{"compound": "tetragonal Au3Ni", "space_group": "I4/mmm, tetragonal", "method": "revTPSS", "remark": "doubtful", "mean Fermi velocity [10⁵ m/s]": 5.631}
{"compound": "orthorhombic CaIrZn", "space_group": "Imma, orthorhombic", "method": "r²SCAN+SOC", "energy of formation [eV per atom]": -0.5}
{"compound": "CuAu-ordered CuInS2", "space_group": "P-4m2", "system": "+1.5% biaxial strain in the (110) plane", "method": "DFT (r2SCAN)", "volume [Å³ per atom]": 21, "measured": "unstrained CuInS2 (I-42d): volume = 21.22 Å³/atom (diffraction)"}
{"compound": "tetragonal BrCs2IORb2", "space_group": "I4mm, tetragonal", "method": "DFT (r2SCAN)", "volume [Å³ per atom]": 41}
{"compound": "tetragonal Ag9Au", "space_group": "P4/mmm, tetragonal", "method": "DFT (r2SCAN)", "remark": "without LO-TO splitting", "top optical phonon [cm⁻¹]": 160}
{"compound": "rhombohedral Fe3VZr2", "space_group": "R-3m, rhombohedral", "system": "at 16 GPa", "method": "DFT (r2SCAN)", "remark": "doubtful", "net moment [μB per atom]": 0.6}
{"compound": "rhombohedral GePt2SnTi2", "space_group": "R3m, rhombohedral", "method": "PET-OMAD-S (machine-learned potential)", "bulk modulus [GPa]": 150}
{"compound": "hexagonal CCsFO3Pb", "space_group": "P-6m2, hexagonal", "system": "+1.5% biaxial strain in the (0001) plane", "method": "DFT (LDA)", "energy relative to the unstrained cell [meV/atom]": 3.095, "mean in-plane stress, positive in tension [GPa]": 1.884}